DFT results

With mBEEF, we obtain for rhombohedral Ga₂Al₂BP₅ [R3m, #160] ((101̄0)-plane biaxial strain: +1%) a calculated band gap of 1.23 eV.
With HSE06, we obtain for tetragonal silver aluminum sulfide AgAlS₂ [P4̄m2, #115] a calculated band gap of 2.72 eV. As measured, AgAlS2 (chalcopyrite, I-42d) has a band gap of 3.13 eV.
With HSE06, we obtain for rhombohedral lithium lutetium bromide Li₃LuBr₆ [R3, #146] a calculated band gap of 5.77 eV.
Calculations on orthorhombic ordered Ba₀.₅Sr₀.₅Al₂S₂Se₂ [C222, #21] (at 6 GPa) with HSE06 yield a calculated band gap of 4.27 eV.
With HSE06, we obtain for ZrMoN [P4/nmm] a calculated band gap of 0.00 eV.
Calculations on CClF3 [Cmc21] (at 6 GPa) with DD-r2SCANH yield a calculated band gap of 11.59 eV.
With LDA, we obtain for rhombohedral yttrium scandium aluminum nitride Y₂Sc₂AlN₅ [R3m, #160] (ε_[11̄00] = -1%, uniaxial) (remark: doubtful: the gap is so narrow that the bands may be crossed or inverted) a calculated band gap of 0.03 eV.
Calculations on hexagonal ordered EuAg₃Al₀.₅Ga₁.₅ [P6̄m2, #187] with HSE06 yield a calculated band gap of 0.00 eV.
With OFR2, we obtain for cubic intermetallic Nb₆IrSn [Pm3̄, #200] a calculated band gap of 0.00 eV.
With LDA, we obtain for hexagonal intermetallic NiAg₂Sn₂ [P6̄m2, #187] a calculated band gap of 0.00 eV.
Calculations on orthorhombic intermetallic BaMn₂Pb₂ [Fmmm, #69] with optB88-vdW yield a calculated band gap of 0.00 eV.
With DD-RSH-CAM, we obtain for monoclinic calcium thallium iodide CaTlI₃ [P2₁/m, #11] a calculated band gap of 4.68 eV.
With r2SCAN+rVV10, we obtain for trigonal zinc titanium oxide Zn₂TiO₄ [P3̄m1, #164] a calculated band gap of 3.73 eV. Experiment gives Zn2TiO4 (cubic inverse spinel, Fd-3m) an optical gap of 3.44 eV (direct Tauc plot, phase assigned within multiphase powder, diffuse reflectance Tauc plot).
Calculations on ZrCo2In [Immm] with r2SCAN+rVV10 yield a calculated band gap of 0.00 eV.
Calculations on trigonal cesium thorium iodide Cs₂ThI₆ [P3̄m1, #164] with LC-ωPBE yield a calculated band gap of 8.85 eV.
With HSE06, we obtain for orthorhombic CuAsTe [Pmn2₁, #31] a calculated band gap of 0.00 eV.
With HSE06, we obtain for cubic intermetallic ZrWMo₂ [Fm3̄m, #225] a calculated band gap of 0.00 eV.
Calculations on tetragonal beryllium sulfide BeS [P4₂/mnm, #136] with r2SCAN yield a calculated band gap of 3.75 eV. In experiments on BeS (F-43m), the band gap is 5.5 eV.
Calculations on hexagonal intermetallic Ni₃In [P6₃/mmc, #194] ((112̄0)-plane biaxial strain: +4.5%) with HISS (remark: doubtful: the cell isn't fully relaxed) yield a calculated band gap of 0.00 eV. When unstrained Ni3In (P63/mmc) is measured, the band gap is 0 eV (a metal, no gap).
With HSE06, we obtain for cubic aluminum vanadium oxide AlVO₄ [F4̄3m, #216] a calculated band gap of 5.05 eV.
With SOGGA11, we obtain for V3B4 [Immm] (+1% uniaxial strain along [100]) a calculated band gap of 0.00 eV.
With r2SCAN+D3(BJ), we obtain for rhombohedral ordered In₀.₅Ga₀.₅YN₂ [R3m, #160] ([112̄0] axis strained by +3.6%, remaining dimensions unchanged) a calculated band gap of 0.95 eV.
With HSE06, we obtain for orthorhombic intermetallic BaZnAuGa₂ [Imm2, #44] (constrained to the BaMgAuGa₂ lattice) a calculated band gap of 0.00 eV.
With HSE06, we obtain for trigonal intermetallic CaMg₂Bi₂ [P3̄m1, #164] (at 1 GPa) a calculated band gap of 1.18 eV.